Computed values

Q: What does DFT-r2SCAN give for Co3PtMn4 (Im-3m) (remark: without LO-TO splitting)?
A: The maximum zone-center phonon frequency (no LO-TO splitting) is 315 1/cm.

Task: estimate the DFT-r2SCAN result for L12 Pd3Sn (Pm-3m) (-1.5% biaxial strain in the (111) plane) (remark: without LO-TO splitting).
Answer: maximum zone-center phonon frequency (no LO-TO splitting) 215 1/cm

Q: What does PET-OMAD-S (machine-learned potential) give for W3Te (Pm-3n) (remark: without LO-TO splitting)?
A: The maximum zone-center phonon frequency (no LO-TO splitting) is 219 1/cm.

Q: What does rVV10 give for ordered PtS0.5Se1.5 (Cm) (at a pressure of 2 GPa) (remark: without LO-TO splitting)?
A: The maximum zone-center phonon frequency (no LO-TO splitting) is 288 1/cm.

Task: estimate the PET-OMAD-S (machine-learned potential) result for Ag2CuSbTe4 (I-42m) (+1% uniaxial deformation along [100]) (remark: without LO-TO splitting).
Answer: maximum zone-center phonon frequency (no LO-TO splitting) 176 1/cm

Task: estimate the DFT-r2SCAN result for KAuF6 (potassium hexafluoroaurate) (R-3) (remark: without LO-TO splitting).
Answer: maximum zone-center phonon frequency (no LO-TO splitting) 623 1/cm

Task: estimate the PET-OMat-S (machine-learned potential) result for GaSb (gallium antimonide) (at a pressure of 3 GPa) (remark: without LO-TO splitting).
Answer: maximum zone-center phonon frequency (no LO-TO splitting) 228 1/cm
In the lab, GaSb (zinc blende, F-43m) at ambient pressure shows a highest zone-centre phonon of 225.6 cm⁻¹ (Raman scattering).

Task: estimate the DFT-PBEsol result for InHCl (I4/mmm) (remark: without LO-TO splitting).
Answer: maximum zone-center phonon frequency (no LO-TO splitting) 4126 1/cm

Task: estimate the B3LYP result for ZnTlAlSe3Te (P1) (-1% biaxial strain in the (001) plane) (remark: without LO-TO splitting).
Answer: maximum zone-center phonon frequency (no LO-TO splitting) 342 1/cm

Task: estimate the DFT (LDA) result for Al2At3 (I41/amd) (remark: without LO-TO splitting).
Answer: maximum zone-center phonon frequency (no LO-TO splitting) 147 1/cm

Q: What does DFT-r2SCAN give for Ba2LuSbO6 (R-3m) (at the lattice parameters of Ba2LuBiO6) (remark: without LO-TO splitting)?
A: The maximum zone-center phonon frequency (no LO-TO splitting) is 693 1/cm.

Task: estimate the r2SCAN+D3(BJ) result for TaPt2SSe5 (P3m1) (remark: without LO-TO splitting).
Answer: maximum zone-center phonon frequency (no LO-TO splitting) 327 1/cm

Task: estimate the r2SCAN+D3(BJ) result for ordered SrTe0.25Se0.75 (Pmmm) (remark: without LO-TO splitting).
Answer: maximum zone-center phonon frequency (no LO-TO splitting) 171 1/cm

Q: What does DFT-PBEsol give for η-AuSn4 (Ccce) ((001) biaxial strain, ε∥ = +1.6%, ε⊥ = 0) (remark: without LO-TO splitting)?
A: The maximum zone-center phonon frequency (no LO-TO splitting) is 129 1/cm.

Q: What does SevenNet-l3i5 (machine-learned potential) give for Ti4N2AsSb (P-6m2) (remark: doubtful: it relaxed to a cell whose proportions differ from the given one's by over 8%; without LO-TO splitting)?
A: The maximum zone-center phonon frequency (no LO-TO splitting) is 510 1/cm.

Q: What does DFT-PBEsol give for Pd3Al2 (I4/mmm) (remark: without LO-TO splitting)?
A: The maximum zone-center phonon frequency (no LO-TO splitting) is 307 1/cm.

Task: estimate the PET-OMAD-S (machine-learned potential) result for Mg2Y3Sc (P4/mmm) (+3% strain along the [100] axis, no transverse cell relaxation) (remark: without LO-TO splitting).
Answer: maximum zone-center phonon frequency (no LO-TO splitting) 207 1/cm

Q: What does DFT (LDA) give for BaRuTe (P-6m2) (remark: without LO-TO splitting)?
A: The maximum zone-center phonon frequency (no LO-TO splitting) is 229 1/cm.

Q: What does DFT-PBEsol give for GaNbO4 (gallium niobate) (F-43m) (remark: without LO-TO splitting)?
A: The maximum zone-center phonon frequency (no LO-TO splitting) is 1016 1/cm.

Q: What does PBE0+SOC give for MgIn2SnAs4 (I-42m) (remark: without LO-TO splitting)?
A: The maximum zone-center phonon frequency (no LO-TO splitting) is 290 1/cm.

Q: What does DFT-PBEsol give for KMg4PAs2 (P4/mmm) (remark: without LO-TO splitting)?
A: The maximum zone-center phonon frequency (no LO-TO splitting) is 320 1/cm.

Task: estimate the PET-OMat-S (machine-learned potential) result for Hf2CSi (Pmn21) (remark: without LO-TO splitting).
Answer: maximum zone-center phonon frequency (no LO-TO splitting) 579 1/cm

Q: What does DFT-PBEsol give for calcio-olivine (C2S) (remark: without LO-TO splitting)?
A: The maximum zone-center phonon frequency (no LO-TO splitting) is 913 1/cm.

Q: What does AM05 give for Rh2CdIn (P4/mmm) (remark: without LO-TO splitting)?
A: The maximum zone-center phonon frequency (no LO-TO splitting) is 197 1/cm.

Q: What does DFT-PBEsol give for rock-salt SrO (Fm-3m) (-2.4% uniaxial strain along [111], other dimensions held) (remark: without LO-TO splitting)?
A: The maximum zone-center phonon frequency (no LO-TO splitting) is 222 1/cm.
Experimentally, unstrained SrO (Fm-3m) has a highest zone-centre phonon of 224.2 cm⁻¹ (TO mode).

Task: estimate the PET-OMat-S (machine-learned potential) result for Hg3S2Se (P-4m2) (remark: without LO-TO splitting).
Answer: maximum zone-center phonon frequency (no LO-TO splitting) 244 1/cm

Task: estimate the DFT-PBEsol result for Sr2CuSi (R3m) (remark: without LO-TO splitting).
Answer: maximum zone-center phonon frequency (no LO-TO splitting) 273 1/cm

Q: What does DFT-r2SCAN give for YBiO2S (P3m1) (at the lattice parameters of LaBiO2S) (remark: without LO-TO splitting)?
A: The maximum zone-center phonon frequency (no LO-TO splitting) is 407 1/cm.

Task: estimate the PET-OMAD-S (machine-learned potential) result for SrAgZn2Ga (Imm2) (remark: without LO-TO splitting).
Answer: maximum zone-center phonon frequency (no LO-TO splitting) 186 1/cm

Task: estimate the DFT-PBEsol result for BaAu2Ga2 (I4/mmm) (+2.25% uniaxial deformation along [001]) (remark: without LO-TO splitting).
Answer: maximum zone-center phonon frequency (no LO-TO splitting) 163 1/cm

Task: estimate the CHGNet 0.3.0 (machine-learned potential) result for Ag3PS4 (silver tetrathiophosphate) (Pmn21) ((001) plane strained biaxially by +0.5%) (remark: without LO-TO splitting).
Answer: maximum zone-center phonon frequency (no LO-TO splitting) 390 1/cm

Q: What does DFT-HSE06 give for ScAg4Al (F-43m) (remark: without LO-TO splitting)?
A: The maximum zone-center phonon frequency (no LO-TO splitting) is 277 1/cm.